Calculations on HfZrN2 (P-6m2) with PBE yield a formation energy from the elements of -1.69 eV per atom.
Calculations on Cu2V4O11 (C2/m) with WC (remark: doubtful: it includes the strain energy of another functional's geometry) yield a formation energy from the elements of -1.96 eV per atom.
With LDA, we obtain for Au4SrP2 (R-3m) a near-Fermi-level density of states (DOS, window half-width ≈ 0.2 eV) of 0.226 states/eV per atom.
With PBEsol, we obtain for NaMnH3 (Pm-3m) (+0.75% biaxial strain in the (111) plane) (remark: not the ground state) a net magnetic moment μ of 0.00 Bohr magnetons per atom.
Calculations on byströmite (MgSb2O6) (+3% biaxial strain in the (001) plane) with PET-OMat-S+D3(BJ) (machine-learned potential) yield a mean atomic volume of 11.9 Å3/atom. Experiment gives unstrained MgSb2O6 (P42/mnm) a volume of 10.97 Å³/atom (diffraction).
Calculations on TaVO5 (P21/m) (+2.4% biaxial strain in the (001) plane) with HSE06 yield a theoretical smallest direct gap of 3.261 eV.
With PBEsol, we obtain for PdPt5GeSi5 (Pmm2) a formation energy from the elements of -0.62 eV per atom.
With PBE, we obtain for MgCdZnO3 (Imm2) (+1.5% uniaxial strain along [100]) (remark: doubtful) an ε_∞ (isotropic average) of 5.040 and a n_avg (long-wavelength limit, mean over directions) of 2.245.
With r2SCAN, we obtain for a two-dimensional structure of Hf2Zr3S10 (-1.2% biaxial strain in its plane) an ionization potential (IP) of 6.69 eV.
With HSE06@PBE, we obtain for NaLiTaNbO6 (C2) (-2% biaxial strain in the (100) plane) a theoretical smallest direct gap of 5.929 eV.
Calculations on InGaNSb (R3m) (+1% biaxial strain in the (0001) plane) with PBEsol yield a perpendicular strain ε_⊥ along the (0001) normal of -0.669 %.
Calculations on orthorhombic-I HfO2 (Pbca) (+0.8% biaxial strain in the (100) plane) with HSE06@PBE yield a theoretical smallest direct gap of 5.843 eV. Measurements on unstrained HfO2 (phase not stated) find a smallest direct gap of 5.9 eV.
Calculations on CoNiSi4 (R-3m) (+0.75% uniaxial strain along [0001]) with GFN1-xTB (tight binding) yield a mean atomic volume of 14.2 Å3/atom.
Calculations on Li8GeO6 (P63cm) with PBE (remark: doubtful: it includes the strain energy of another functional's geometry) yield a formation energy from the elements of -1.88 eV per atom.
With PBEsol, we obtain for AgCrS2 (R3m) (-4.5% biaxial strain in the (0001) plane) a perpendicular strain ε_⊥ along the (0001) normal of 3.724 %.
Calculations on SnSe2 (I-42d) with PBE yield a theoretical E_g of 1.30 eV. Measurements on SnSe2 (P-3m1) find a band gap of 1.03 eV.
Calculations on a two-dimensional structure of GeBi2Te4 (+2% biaxial strain in its plane) with HSE06@PBE yield an electron affinity of 4.28 eV.
With MACE-MPA-0 (machine-learned potential), we obtain for PtCo3Si4 (R3) a G_Hill of 78.93 GPa, a Hill-averaged Young's modulus of 212.4 GPa, an elastic modulus C11 of 337.9 GPa, an elastic modulus C12 of 174.8 GPa, an elastic modulus C13 of 166.8 GPa and an elastic modulus C33 of 368.6 GPa.
With PBE0@PBE, we obtain for In3AlN4 (Pm) a theoretical smallest direct gap of 1.998 eV.
Calculations on ZrMoCSi (R3m) with r2SCAN yield a calculated density of 6.485 g/cc, a mean NN distance of 2.303 Å, a cell parameter a of 3.268 Å, a lattice constant c of 18.88 Å and a Zr-site bond length averaged over the 3 nearest neighbours of 2.283 Å.
Calculations on InGaAs2 (P3m1) (-0.8% biaxial strain in the (0001) plane) with GFN1-xTB (tight binding) yield an E_strained − E_unstrained of 1.052 meV per atom and a mean biaxial stress (tension positive) of -0.841 GPa.
Calculations on Ta3Ti2C5 (C2/m) (+1.5% uniaxial strain along [010]) with PBEsol yield a near-Fermi-level density of states (DOS, window half-width ≈ 0.2 eV) of 0.300 states/eV per atom, an E_strained − E_unstrained of 4.525 meV per atom and a uniaxial normal stress (compression negative) of 9.624 GPa.
With LDA, we obtain for a sheet of HfZrS3Se a formation energy from the elements of -1.57 eV per atom.
Calculations on 3C-SiC (F-43m) (+2% biaxial strain in the (111) plane, other dimensions held) with GW (G0W0 from LDA) yield a theoretical E_g of 2.15 eV. As measured, unstrained SiC (3C, F-43m) has a band gap of 2.3 eV (indirect).
Calculations on PtNiSi (P63/mmc) (at 2.5 GPa) with PBE yield a theoretical E_g of 0.00 eV. As measured, PtNiSi (P-62m) at ambient pressure has a band gap of 0 eV (metallic, no gap).
With r2SCAN, we obtain for Sr3Ru2O5Br2 (I4/mmm) a near-Fermi-level density of states (DOS, window half-width ≈ 0.4 eV) of 0.561 states/eV per atom.
With PBE, we obtain for KAgTe (P4/nmm) (+1% uniaxial strain along [100]) a mean atomic volume of 31.7 Å3/atom.
With WC, we obtain for Cu3In (P-3m1) a mean atomic volume of 14.3 Å3/atom.
With PBE, we obtain for Ga2AsBi (R3m) (remark: doubtful: it includes the strain energy of another functional's geometry) an energy per atom referenced to the P3m1 structure of -16.18 meV per atom.
With PBE, we obtain for HfTiN2 (P-6m2) (remark: doubtful) a ⟨v_F⟩ of 4.586 10⁵ m/s.
With PBE, we obtain for ZrTiS4 (P-4m2) (remark: doubtful: the gap is so narrow that the bands may be inverted) a hole effective mass (harmonic mean over directions) of 0.281 mₑ.
Calculations on Yb2SO (P4/mmm) (-2% biaxial strain in the (001) plane) with MACE-MPA-0+D3(BJ) (machine-learned potential) yield an E_strained − E_unstrained of 12.37 meV per atom and a mean biaxial stress (tension positive) of -5.793 GPa.